First-principles data

We ran r²SCAN on HfV2O7 (space group P63/mmc) and found that its V/N is 20 A^3/atom. Experiment gives HfV2O7 (Pa-3) a volume of 16.77 Å³/atom (diffraction).
When T′-Pr<sub>2</sub>CuO<sub>4</sub> (space group I4/mmm, no. 139) is calculated with r²SCAN, the K<sub>0</sub> is 146 GPa. As measured, Pr2CuO4 (I4/mmm) has a bulk modulus of 165 GPa (powder, 30 K, X-ray diffraction under pressure).
When Mo<sub>3</sub>N<sub>4</sub> (space group R-3m, no. 166) is calculated with r²SCAN, the net magnetization is 0.0 μ_B/atom.
We ran r²SCAN on Ba8Bi2O11 (space group P-1) and found that its density ρ is 6.17 g/cm^3, its energy relative to the most stable decomposition products is 39 meV atom⁻¹ and its cohesive energy E<sub>c</sub> is 4.92 eV per atom.
When Ta<sub>2</sub>O<sub>5</sub> (space group Cm, no. 8) is calculated with r²SCAN, the formation energy is -3.0 eV per atom. As measured, Ta2O5 (phase not stated) has a formation enthalpy of -2060 kJ/mol.
We ran r²SCAN on LiAg3Ti2O6 (space group C2/m) and found that its K<sub>0</sub> is 124 GPa.
When AgBeAlTe<sub>3</sub> (space group Cm, no. 8) is calculated with r2SCAN+rVV10, the net magnetization is 0.0 μ_B/atom.
We ran r2SCAN+rVV10 on Ho<sub>2</sub>O<sub>2</sub>Te (space group I4/mmm, no. 139) and found that its shear modulus G is 49 GPa and its elastic modulus is 124 GPa.
When Ca<sub>2</sub>Cu<sub>2</sub>Zn (space group Immm, no. 71) is calculated with GGA-PBEsol, the net magnetization is 0.0 μ_B/atom.
When ReAlSi (space group I4mm, no. 107) is calculated with GGA-PBEsol, the density ρ is 9.94 g/cm^3 and the energy relative to the most stable decomposition products is 11 meV atom⁻¹.
When HfGeSi (space group Cmcm, no. 63) is calculated with r²SCAN, the V/N is 17 A^3/atom.
When Cs2TlInF6 (space group Fm-3m) is calculated with r²SCAN, the shear modulus G is 13 GPa and the elastic modulus is 36 GPa.
When Ba<sub>6</sub>SrCuSn<sub>8</sub>O<sub>24</sub> (space group Cm, no. 8) is calculated with r2SCANh, the energy relative to the most stable decomposition products is 40 meV atom⁻¹.
We ran r2SCAN+U+rVV10 on GeV<sub>2</sub>F<sub>12</sub> (space group R-3, no. 148) and found that its density ρ is 3.75 g/cm^3 and its energy relative to the most stable decomposition products is 27 meV atom⁻¹.
We ran r²SCAN on gamma-Fe and found that its net magnetization is 2.8 μ_B/atom. Measurements on Fe (fcc, Fm-3m) find a saturation moment per atom of 2.5 μB (film, metastable fcc, epitaxial, high-spin, lattice constant 3.65 A).
When a (413) slab of CaYAl (space group P6<sub>3</sub>/mmc, no. 194) is calculated with r²SCAN, the workfunction is 3.1 eV.
When TlBiO<sub>3</sub> (space group R-3, no. 148) is calculated with r2SCAN+rVV10, the density ρ is 8.33 g/cm^3, the energy relative to the most stable decomposition products is 166 meV atom⁻¹ and the cohesive energy E<sub>c</sub> is 3.62 eV per atom.
When Na<sub>2</sub>LiY<sub>2</sub>B<sub>3</sub>N<sub>6</sub> (space group Pn-3m, no. 224) is calculated with PBEsol ΔSCF, scaled to measurement, the estimated position of the lowest-energy 4f–5d absorption of trivalent cerium is 2.94 eV.
We ran r²SCAN on LuGaO<sub>3</sub> (space group P6<sub>3</sub>cm, no. 185) and found that its K<sub>0</sub> is 185 GPa.
When NaBiTe<sub>2</sub> (space group C2/c, no. 15) is calculated with r2SCAN+rVV10, the formation energy is -0.6 eV per atom.
When LiMgHf<sub>3</sub>N<sub>4</sub> (space group R3m, no. 160) is calculated with r²SCAN, the V/N is 11 A^3/atom.
When KNa2Cu2AgP2 (space group C2/m) is calculated with r²SCAN, the V/N is 21 A^3/atom.
We ran PBEsol, with the gap widened to HSE06's on CsGaSe<sub>2</sub> (space group C2/c, no. 15) (carriers: holes) and found that its electronic dielectric constant with a scissor shift to the HSE06 band gap is 3.9 and its ε<sub>static</sub> (E<sub>g</sub> widened to the HSE06 value) is 10.2.
We ran r2SCAN+D4 on hexagonal Ge2Sb2Te5 (space group P-3m1) and found that its V/N is 31 A^3/atom.